First-principles data

With r2SCAN meta-GGA, we obtain for a Cl atom occupying a S lattice site (ClS) (site 3 of 3) in Zn$_6$S$_5$Te (R3) (1 in every 20 substituted) an a of 6.780 Å, a cell parameter along the c axis of 19.25 Å, an average nearest-neighbor distance at the 4-coordinate dopant site of 2.670 Å and a change in cell volume per atom of 1.698 %.
With r2SCAN meta-GGA, we obtain for a Pb atom occupying an As lattice site (PbAs) in Rh$_2$SrAs$_2$ (I4/mmm) (1 in every 10 substituted) an a of 4.071 Å, a cell parameter along the c axis of 12.29 Å, an average nearest-neighbor distance at the 4-coordinate dopant site of 2.697 Å and a change in cell volume per atom of 2.179 %.
Calculations on a Te atom occupying a Se lattice site (TeSe) in Cd$_6$S$_5$Se (P2/m) (1 in every 4 substituted) with r2SCAN meta-GGA yield an a of 6.756 Å, a cell length b of 3.899 Å, a cell parameter along the c axis of 9.548 Å, an average nearest-neighbor distance at the 6-coordinate dopant site of 2.901 Å and a change in cell volume per atom of 1.114 %.
With r2SCAN meta-GGA, we obtain for a Pb atom occupying a Cu lattice site (PbCu) in CdCu$_2$GeS$_3$Te (Cm) (1 in every 8 substituted) an a of 8.125 Å, a cell length b of 8.022 Å, a cell parameter along the c axis of 6.813 Å, an average nearest-neighbor distance at the 4-coordinate dopant site of 2.868 Å and a change in cell volume per atom of 4.541 %.
With DFT (PBEsol), we obtain for a slab cut parallel to the (100) plane of NiCoLaAs$_2$ (slab thickness of about 8 Å) an a of 4.058 Å, a cell length b of 10.12 Å, a mean NN distance of 2.414 Å and a thickness between the outermost atoms of 6.625 Å.
With DFT (PBEsol), we obtain for Pu2Rh2In (P4/mbm) an a of 7.417 Å, a cell parameter along the c axis of 3.666 Å, a D$_{calc}$ of 13.32 g/cm^3, a mean NN distance of 2.781 Å and a smallest interatomic separation of 2.759 Å.
Calculations on a Pd atom occupying a Ni lattice site (PdNi) in L21 Ni$_2$MgSb (1 in every 16 substituted) with r2SCAN meta-GGA yield an a of 6.140 Å, an average nearest-neighbor distance at the 8-coordinate dopant site of 2.707 Å and a change in cell volume per atom of 1.364 %.
Calculations on a Cu atom occupying a Zn lattice site (CuZn) in InZnGeAs$_3$ (Cm) (1 in every 6 substituted) with r2SCAN meta-GGA yield an a of 13.59 Å, a cell length b of 4.061 Å, a cell parameter along the c axis of 5.842 Å, an average nearest-neighbor distance at the 4-coordinate dopant site of 2.367 Å and a change in cell volume per atom of -0.731 %.
With r2SCAN meta-GGA, we obtain for a P atom occupying a N lattice site (PN) (site 2 of 4) in Ga$_5$N$_4$As (R3m) (1 in every 16 substituted) an a of 3.359 Å, a cell parameter along the c axis of 42.03 Å, an average nearest-neighbor distance at the 4-coordinate dopant site of 2.235 Å and a change in cell volume per atom of 3.203 %.
With r2SCAN+D3(BJ), we obtain for PtHf$_3$S$_4$Te$_4$ (P2/m) an a of 6.649 Å, a cell length b of 3.753 Å, a cell parameter along the c axis of 12.79 Å, a D$_{calc}$ of 7.127 g/cm^3, a mean NN distance of 2.624 Å and a ∠(a, c) of the conventional cell of 92.35 °.
Calculations on a Cd atom occupying an Au lattice site (CdAu) in Au$_2$Pt$_3$ (P$\bar{3}$m1) (1 in every 14 substituted) with r2SCAN meta-GGA yield an a of 2.799 Å, a cell parameter along the c axis of 11.91 Å, an average nearest-neighbor distance at the 12-coordinate dopant site of 2.841 Å and a change in cell volume per atom of 0.139 %.
Calculations on Ge substituting for Mg (site 2 of 2) in Mg2SiO4 (P-3m1) (1 in 12) with HSE06 hybrid DFT yield an a of 5.985 Å, a cell parameter along the c axis of 4.820 Å, an average nearest-neighbor distance at the 6-coordinate dopant site of 2.254 Å and a change in cell volume per atom of 2.627 %.
Calculations on Ga$_3$Pt$_4$ScLa$_2$ (P$\bar{4}$m2) with r2SCAN meta-GGA yield an a of 4.211 Å and a cell parameter along the c axis of 11.29 Å.
With r2SCAN meta-GGA, we obtain for Pd7In3 (C2/m) an a of 14.48 Å, a cell length b of 4.117 Å and a cell parameter along the c axis of 5.669 Å.
Calculations on a La atom occupying a Tb lattice site (LaTb) in TbB$_6$ (Pm$\bar{3}$m) (1 in every 4 substituted) with DFT (PBEsol) yield an a of 4.099 Å, an average nearest-neighbor distance at the 24-coordinate dopant site of 3.013 Å and a change in cell volume per atom of 0.812 %.
With r2SCAN meta-GGA, we obtain for a Te atom occupying a S lattice site (TeS) (5-fold site) in MnSbS$_2$Cl (Pnma) (1 in every 16 substituted) (remark: not the ground state) an a of 9.589 Å, a cell length b of 3.830 Å, a cell parameter along the c axis of 12.53 Å, an average nearest-neighbor distance at the 5-coordinate dopant site of 2.956 Å and a change in cell volume per atom of 2.224 %.
With r2SCAN meta-GGA, we obtain for a Mg atom occupying a Li lattice site (MgLi) in ZrCaLi$_2$As$_4$ (P4mm) (25% Mg doping) an a of 3.862 Å, a cell parameter along the c axis of 10.44 Å, an average nearest-neighbor distance at the 8-coordinate dopant site of 2.669 Å and a change in cell volume per atom of 2.016 %.
With r2SCAN meta-GGA, we obtain for a Ta atom occupying a Nb lattice site (TaNb) (next to 2 Hf, 10 Nb and 2 Ti) in ordered Hf$_{0.5}$Ti$_{0.5}$Nb$_3$ (Cmmm) (1 in every 24 substituted) an a of 6.626 Å, a cell length b of 9.443 Å, a cell parameter along the c axis of 4.682 Å, an average nearest-neighbor distance at the 14-coordinate dopant site of 3.060 Å and a change in cell volume per atom of 0.030 %.
Calculations on Fe$_4$Mn$_3$ (R3) with r2SCAN meta-GGA (remark: doubtful: the cells may be in different spin or electronic states, so their differences needn't come from the stated change) yield an a of 10.58 Å and a cell parameter along the c axis of 2.427 Å.
With DFT (PBEsol), we obtain for Al$_6$OsReU$_4$ (P$\bar{3}$m1) an a of 5.215 Å, a cell parameter along the c axis of 8.982 Å, a D$_{calc}$ of 11.70 g/cm^3, a mean NN distance of 2.762 Å and a smallest interatomic separation of 2.599 Å.
With DFT (PBEsol), we obtain for Zn$_2$CdMg$_3$S$_6$ (Cm) an a of 6.827 Å, a cell length b of 3.946 Å, a cell parameter along the c axis of 19.52 Å, a D$_{calc}$ of 3.233 g/cm^3, a mean NN distance of 2.387 Å and an average distance from S to its 4 nearest neighbors of 2.419 Å.
Calculations on a Cd atom occupying a Sc lattice site (CdSc) in GaInScN$_3$ (Cc) (1 in every 6 substituted) with r2SCAN meta-GGA yield an a of 10.30 Å, a cell length b of 5.959 Å, a cell parameter along the c axis of 5.376 Å, an average nearest-neighbor distance at the 4-coordinate dopant site of 2.244 Å and a change in cell volume per atom of 0.779 %.
With r2SCAN meta-GGA, we obtain for Pt$_2$Si$_3$ (P6$_3$/mmc) an a of 3.909 Å and a cell parameter along the c axis of 12.02 Å. Experiment gives Pt2Si3 (P63/mmc) a = 3.841, c = 11.924 Å (film, X-ray diffraction).
Calculations on Al$_2$Pd$_9$Nb (P4/mmm) with r2SCAN meta-GGA yield an a of 3.903 Å and a cell parameter along the c axis of 11.63 Å.
With r2SCAN meta-GGA, we obtain for a Sb atom occupying a Si lattice site (SbSi) (site 1 of 3) in ordered Sn$_{0.2}$Si$_{0.3}$Ge$_{0.5}$ (Cm) (1 in every 9 substituted) an a of 13.57 Å, a cell length b of 4.156 Å, a cell parameter along the c axis of 10.03 Å, an average nearest-neighbor distance at the 4-coordinate dopant site of 2.663 Å and a change in cell volume per atom of 2.649 %.
Calculations on Cd$_5$Pb$_3$S$_6$Te$_2$ (Cm) with HSE06 hybrid DFT yield an a of 29.70 Å, a cell length b of 4.284 Å and a cell parameter along the c axis of 7.343 Å.
With r2SCAN meta-GGA, we obtain for SnPt$_7$Sb$_2$ (I4/mmm) an a of 3.979 Å, a cell parameter along the c axis of 22.87 Å, a D$_{calc}$ of 15.85 g/cm^3, a mean NN distance of 2.717 Å and a smallest interatomic separation of 2.683 Å.
Calculations on NiCoFe (Imm2) with DFT (PBEsol) yield an a of 2.443 Å, a cell length b of 3.519 Å and a cell parameter along the c axis of 7.457 Å.
Calculations on an Ir atom occupying a vanadium lattice site (Ir$_{\mathrm{V}}$) in V$_2$CaO$_5$ (Pmmn) (1 in every 8 substituted) with DFT (PBEsol) yield an a of 3.629 Å, a cell length b of 11.42 Å, a cell parameter along the c axis of 4.652 Å, a mean shortest interatomic distance from the doping site of 1.943 Å and a change in cell volume per atom of -1.553 %.
Calculations on a Li atom occupying an Ag lattice site (LiAg) in Ag$_2$Pd$_9$Nb (P4/mmm) (1 in every 4 substituted) with r2SCAN meta-GGA yield an a of 3.943 Å, a cell parameter along the c axis of 11.79 Å, an average nearest-neighbor distance at the 12-coordinate dopant site of 2.784 Å and a change in cell volume per atom of -0.999 %.
Calculations on a Zr atom occupying an Al lattice site (ZrAl) in B2 AlRu (1 in every 16 substituted) with r2SCAN meta-GGA yield an a of 3.003 Å, an average nearest-neighbor distance at the 8-coordinate dopant site of 2.669 Å and a change in cell volume per atom of 2.039 %.
With HSE06 hybrid DFT, we obtain for AlSc$_4$YN$_6$ (P3m1) an a of 3.179 Å, a cell parameter along the c axis of 15.50 Å, a D$_{calc}$ of 4.648 g/cm^3, a mean NN distance of 2.228 Å and an average distance from Al to its 6 nearest neighbors of 2.149 Å.